Calculated properties

Calculations on SrMgAg in P4/nmm with GGA-PBEsol yield a bulk modulus of 33 GPa. Calculations on Au<sub>2</sub>HgSiS<sub>3</sub>Te in Cm with MACE-MPA-0 (machine-learned potential) yield a bulk modulus of 14 GPa. With PET-OMat-S (machine-learned potential), we obtain for Ta2NbTiN4 in Pmm2 a formation energy of -1.30 eV per atom. With GGA-PBEsol, we obtain for Sc3Ag2Zn in P4/mmm (on the lattice of Sc3Ni2Zn) a mean distance to the nearest neighbour of 2.743 Å and a mean distance from the Ag site to its 8 nearest neighbours of 2.783 Å. Calculations on CdInPSe in R3m with PET-OMAD-S (machine-learned potential) yield an elastic constant C44 of 19.85 GPa, a Poisson's ratio (Hill average) of 0.319, a longitudinal speed of sound in a polycrystal of 4.109 km/s, a transverse speed of sound in a polycrystal of 2.117 km/s and an elastic Debye temperature of 236.2 K. With GGA-PBEsol, we obtain for Hf<sub>2</sub>CuGe in P4/mmm a volume of 16.9 Å³ per atom. With PBEsol+U, we obtain for tetragonal lanthanum vanadate a calculated band gap of 3.10 eV. Experimentally, LaVO4 (monoclinic monazite, P21/c) has a band gap of 3.4 eV (powder, 300 K, diffuse reflectance). With HSE, we obtain for LaTi<sub>2</sub>PdIr in I4mm a density of states within about 0.2 eV of the Fermi level of 0.612 states/eV per atom.